DFT results

[GGA-PBE] Ca2Co2In [C2]: a-axis length = 9.710 Å, unit-cell parameter b = 5.748 Å, c-axis length = 7.843 Å, β angle of the conventional unit cell = 102.8 deg
[WC] InNaO [P4/mmm]: atomic volume = 16.8 Å3/atom
[GGA-PBE] BaO6SnSrTi [P4mm] (remark: doubtful): mh* (harmonic average over directions) = 1.285 m0
[DFT-LDA] CaCdBr4 [P2/m], -1.5% uniaxial strain along [001]: calculated smallest valence-to-conduction band gap at the same k-point = 2.751 eV
[MACE-MPA-0 (machine-learned potential)] BeCd2O3 [Imm2]: G_Hill = 39.55 GPa, Hill Young's modulus EH = 106.8 GPa
[GGA-PBEsol] chalcopyrite BeGeP2, +3% axial strain along [001] at fixed cross-section: mean nearest-neighbor separation = 2.228 Å, shortest Ge–X distance (X in the first shell) = 2.353 Å, longest Ge–neighbour distance in the first coordination sphere = 2.353 Å
[PBEsol+D3] Cd3O8Sn5 [P4mm] (remark: doubtful: it includes the strain energy of another functional's geometry): formation energy = -1.16 eV atom⁻¹
[GGA-PBE] TiMoN2 [P-6m2], +0.5% uniaxial strain along [0001]: atomic volume = 10.0 Å3/atom
[PBE+D3] ordered InTe0.25Se0.5S0.25 [P3m1]: atomic volume = 30.7 Å3/atom
[r²SCAN] tetragonal perovskite O3RuSr [I4/mcm], biaxial ε∥ = +1%, (110) plane: atomic volume = 12.4 Å3/atom; vs experiment: unstrained O3RuSr (Pnma): volume = 12.08 Å³/atom (diffraction)
[optB88-vdW] Co3Ge3MnPb [R3]: calculated band gap Eg = 0.00 eV
[PET-OMat-S (machine-learned potential)] Rb2SrPbBr6 [P21/c]: bulk modulus = 16 GPa
[PET-MAD-S 1.6 (machine-learned potential)] CHf2N [P4/mmm]: formation energy = -1.58 eV atom⁻¹
[GGA-PBE] LiNbO3 [R3m]: calculated band gap Eg = 2.83 eV; vs experiment: LiNbO3 (ferroelectric, congruent, R3c): optical gap = 3.94 eV (UV-VIS absorption)
[SevenNet-0 (machine-learned potential)] Ta2W3 [Fmmm]: atomic volume = 16.9 Å3/atom
[MACE-MPA-0 (machine-learned potential)] rock-salt MgS [Fm-3m]: G_Hill = 49.29 GPa, Hill Young's modulus EH = 121.2 GPa, C11 = 131.4 GPa, C12 = 46.28 GPa, C44 = 54.34 GPa, Poisson's ratio (Voigt–Reuss–Hill average) = 0.230
[GGA-PBE] Mg2S5SeZn4 [P3m1]: calculated band gap Eg = 1.77 eV
[PBE+D3(BJ)] S2Te2TiW [P-6m2]: D_calc = 7.319 g/cm³, mean nearest-neighbor separation = 2.585 Å, a-axis length = 3.407 Å, c-axis length = 12.44 Å, average distance from the Ti site to its 6 nearest neighbors = 2.455 Å
[GGA-PBE] CSiTaW [R3m]: electronic density of states near the Fermi level (within about 0.2 eV) = 0.727 states/eV per atom, mean carrier speed at the Fermi energy = 4.165 10⁵ m/s
[GGA-PBEsol] NiSe2TaTe2 [P-6m2]: electronic density of states near the Fermi level (within about 0.2 eV) = 0.557 states/eV per atom
[PET-OMAD-S (machine-learned potential)] In2N5Sc2Y [R-3m], biaxial ε∥ = +0.8%, (0001) plane: atomic volume = 12.5 Å3/atom
[GGA-PBEsol] HfO8SnZr2 [Amm2]: calculated band gap Eg = 2.87 eV
[WC] tetragonal O3PbTi: calculated band gap Eg = 1.65 eV
[PET-OMAD-S (machine-learned potential)] AlB6N7 [Fmm2] (remark: doubtful: it includes the strain energy of another functional's geometry): formation energy = -1.20 eV atom⁻¹
[SCAN] Zr2GeSiO8 [Pm] (remark: doubtful: it includes the strain energy of another functional's geometry): formation energy = -2.96 eV atom⁻¹
[DFT-LDA] AgAuSb2 [Cmmm], under an applied pressure of 3 GPa: electronic density of states near the Fermi level (within about 0.2 eV) = 0.382 states/eV per atom, mean carrier speed at the Fermi energy = 12.29 10⁵ m/s
[PBE+D3(BJ)] ordered InTe0.375Se0.375S0.25 [Pm]: calculated band gap Eg = 0.19 eV
[rev-vdW-DF2] Cl2Fe [C2/m], +1% [010] uniaxial strain (remark: not the ground state; doubtful): electronic density of states near the Fermi level (within about 0.4 eV) = 0.942 states/eV per atom
[r²SCAN] GeFe2O4 [Fd-3m], at 6 GPa: net magnetization = 1.14 μB per atom
[WC] B2 AlNi [Pm-3m], +3% biaxial strain in the (111) plane: calculated band gap Eg = 0.00 eV; vs experiment: unstrained AlNi (CsCl structure, Pm-3m): band gap = 0 eV (metallic, no gap)
[r2SCAN+rVV10] ordered In0.75Ga0.25Se0.75S0.25 [P3m1] (remark: without LO-TO splitting): maximum zone-center phonon frequency (no LO-TO splitting) = 283 cm-1
[GGA-PBEsol] Cs2InBiCl6 [P4/mmm]: D_calc = 3.938 g/cm³, mean nearest-neighbor separation = 2.931 Å, a-axis length = 5.525 Å, c-axis length = 11.08 Å, average distance from the In site to its 6 nearest neighbors = 2.786 Å